WCu3 in I4/mmm was studied in WC (remark: doubtful: it includes the strain energy of another functional's geometry), where its formation energy equals 0.42 eV per atom.

rock-salt rubidium fluoride (+2% uniaxial strain along [110]) was studied in GGA-PBEsol, where its lowest optical phonon at the zone centre (negative if imaginary) equals 138.6 cm⁻¹, its mean electronic relative permittivity equals 2.135 and its long-wavelength refractive index (mean over directions) equals 1.461. Experiment gives unstrained RbF (Fm-3m) an electronic permittivity of 1.93 (293 K) and a refractive index of 1.346 (at 10000 nm).

Within GGA-PBEsol, Na2Se3Si in No. 36 is found to have a lowest optical phonon at the zone centre (negative if imaginary) of 41.66 cm⁻¹, a mean electronic relative permittivity of 4.541 and a long-wavelength refractive index (mean over directions) of 2.131.

Within mBEEF, Al3Ti2Zn3 in No. 47 is found to have a density of states within about 0.2 eV of the Fermi level of 0.360 states/eV per atom.

Ga7InS3Se5 in No. 156 (at 1.5 GPa) was studied in HSE06+D3, where its calculated band gap equals 1.85 eV.

AgRu in No. 123 was studied in DFT-LDA, where its density of states within about 0.2 eV of the Fermi level equals 1.386 states/eV per atom, its mean Fermi velocity equals 3.726 10⁵ m/s and its largest spin moment on one atom equals 0.000 μB.

CrCu2NZn in No. 123 was studied in GGA-PBEsol, where its transverse speed of sound in a polycrystal equals 3.103 km/s and its elastic Debye temperature equals 461.1 K.

Within GGA-PBEsol, Co3CuIn2 in P3m1 (at 4.5 GPa) is found to have a lattice constant a of 2.794 Å, a lattice constant c of 12.23 Å, a density of 9.438 g/cm³, a mean distance to the nearest neighbour of 2.498 Å and a mean distance from the In site to its 12 nearest neighbours of 2.747 Å.

Ta5Mo in P-3m1 was studied in EAM (force field), where its bulk modulus equals 203 GPa.

silver indium diselenide in No. 227 was studied in PET-MAD-S 1.6 (machine-learned potential), where its bulk modulus equals 65 GPa. Experiment gives AgInSe2 (chalcopyrite, I-42d) a bulk modulus of 42 GPa.

Cl12MoRb2W in No. 166 (+4.5% biaxial strain in the (0001) plane, other dimensions held) was studied in r²SCAN, where its spin polarisation near the Fermi level equals 91.07 % and its largest spin moment on one atom equals 1.182 μB.

AgCu7 in No. 187 was studied in PBEsol+D3, where its density of states within about 0.2 eV of the Fermi level equals 0.327 states/eV per atom.